Simulation summary

CoPtPdNi5 in P4/mmm, uniaxial strain ∥ [110]: -0.5% | DFT-PBEsol | volume per atom: 12 Å^3/atom
Fe5Pt4Mn in P4/mmm | DFT (r2SCAN) | calculated VBM–CBM gap: 0.0 eV
Ba7Y3S2 in Cmmm | MACE-MPA-0 (machine-learned potential) (remark: without LO-TO splitting) | highest optical phonon frequency at Γ: 207 cm^-1
MgCd6S7 in R3m, (0001) plane strained biaxially by +1.5%, remaining dimensions unchanged | PET-OMat-S (machine-learned potential) | strain energy: 4.347 meV per atom | mean in-plane stress (negative in compression): 1.743 GPa
C3H9ClPb in P2_1/m, external pressure of 4 GPa | r2SCAN+D3(BJ) | volume per atom: 9 Å^3/atom
BeAg2SiTe3S in P1 | DFT (r2SCAN) | energy at which optical absorption first reaches 10 per micrometre: 2.238 eV | R(589 nm): 32.40 % | n at 589 nm: 3.632 | imaginary part of the refractive index at 589 nm: 0.183 | n at 193 nm: 1.770 | imaginary part of the refractive index at 193 nm: 2.000
ordered Sc0.25Al0.75N in R3m, (11-20) biaxial strain, ε = -1.5% | DFT (r2SCAN) | calculated VBM–CBM gap: 3.5 eV
C4H11NO2Se in Pmn21 | HSE06+D3 | calculated VBM–CBM gap: 5.8 eV
DyAgCu4 in F-43m | HISS (remark: doubtful: the run may have ended in a false, metastable or unconverged electronic or spin state) | electronic DOS in a window of about ±0.2 eV centered on the Fermi energy: 0.516 states/eV per atom | near-EF spin polarization: -2.47 % | highest spin moment of any atom: 4.364 Bohr magnetons
TiZnIn in P6_3/mmc | DFT-PBEsol | single-crystal elastic constant C33: 186.5 GPa | single-crystal elastic constant C44: 72.59 GPa | Poisson's ratio νH in the Hill approximation: 0.255 | longitudinal sound velocity vl (polycrystalline): 5.086 km/s | polycrystalline transverse sound velocity: 2.916 km/s | elastic Debye temperature θD: 374.0 K
MnPt6In in P4/mmm | DFT-PBEsol | electronic DOS in a window of about ±0.2 eV centered on the Fermi energy: 0.769 states/eV per atom | near-EF spin polarization: 15.00 % | highest spin moment of any atom: 3.624 Bohr magnetons
C18H10F2N2O4 in P-1 | r2SCAN+D3(BJ) | formation energy per atom: -0.3 eV/atom
Mo3S4Te2 in P3m1, (0001) biaxial strain, ε = -3% | r2SCAN+D3(BJ) | perpendicular strain ε⊥ along the (0001) normal: 1.071 %
C10H5FN2 in P-1 | HSE06+D3(BJ) | calculated VBM–CBM gap: 3.2 eV
ordered Ba0.5Sr0.5Co2C2 in I422 | DFT (r2SCAN) | volume per atom: 17 Å^3/atom
Zr2PtNi3Si4 in P-4m2 | DFT-PBEsol | electronic DOS in a window of about ±0.2 eV centered on the Fermi energy: 0.476 states/eV per atom | GH: 74.93 GPa | Young's modulus E in the Hill approximation: 198.9 GPa | single-crystal elastic constant C11: 281.2 GPa | single-crystal elastic constant C12: 117.0 GPa | single-crystal elastic constant C13: 164.3 GPa
RbYbSe2 in P6_3/mmc | DFT (r2SCAN) | volume per atom: 30 Å^3/atom
C16H6F4N2O2 in P2_1/c | r2SCAN+D3(BJ) | d_min(C–first shell): 1.080 Å | largest C–ligand distance in the first coordination shell: 1.485 Å
SnSb (tin antimonide) in Pmna | DFT (r2SCAN) | volume per atom: 28 Å^3/atom [experiment: SnSb (Fm-3m): volume = 28.79 Å³/atom (diffraction)]
YbAg2 in Fd-3m | r2SCAN-L | electronic DOS in a window of about ±0.2 eV centered on the Fermi energy: 0.626 states/eV per atom
Sr8Ir4Fe3Co in R3m | SevenNet-0 (machine-learned potential) | lowest zone-centre optic mode frequency (negative when imaginary): 43.43 cm^-1
RbUO3Cl in P21/m, +3% uniaxial strain along [100] | DFT-PBEsol | ε(0): 11
Mg2Cu4SiGeS6Se2 in Cm, at 5 GPa | DFT (r2SCAN) | largest Mg–ligand distance in the first coordination shell: 2.529 Å | change in cell volume: -5.622 %
HfSn2PtS8 in C2/m | DFT (r2SCAN) | volume per atom: 23 Å^3/atom
TiCo6Ge6 in P6/mmm, uniaxial strain ∥ [0001]: -0.75% | TPSS | electronic DOS in a window of about ±0.4 eV centered on the Fermi energy: 0.702 states/eV per atom
CsSbTe2 in R3m, under +1.2% shear between [0001] and [11-20] | PET-MAD-S 1.6 (machine-learned potential) | strain energy: 0.276 meV per atom | shear stress σs: 0.205 GPa
ordered MnIn0.2Al0.8 in P4/mmm | MS0 (remark: doubtful: it includes the strain energy of another functional's geometry) | formation energy per atom: -0.2 eV/atom
AgLi2AsTe4 in I-42m | PET-MAD-S 1.6 (machine-learned potential) | volume per atom: 30 Å^3/atom
Ba2AlO4 in I4/mmm | DFT-PBEsol | volume per atom: 14 Å^3/atom
ScAl6BN8 in P3m1 | DFT (r2SCAN) | volume per atom: 10 Å^3/atom
Pt5CuP in P4/mmm, +2.4% uniaxial deformation along [100], cell otherwise fixed | WC | electronic DOS in a window of about ±0.2 eV centered on the Fermi energy: 0.825 states/eV per atom
BaCdTiSe4 in P2_1/m, (100) biaxial strain, ε = -1% | DFT (r2SCAN) | volume per atom: 29 Å^3/atom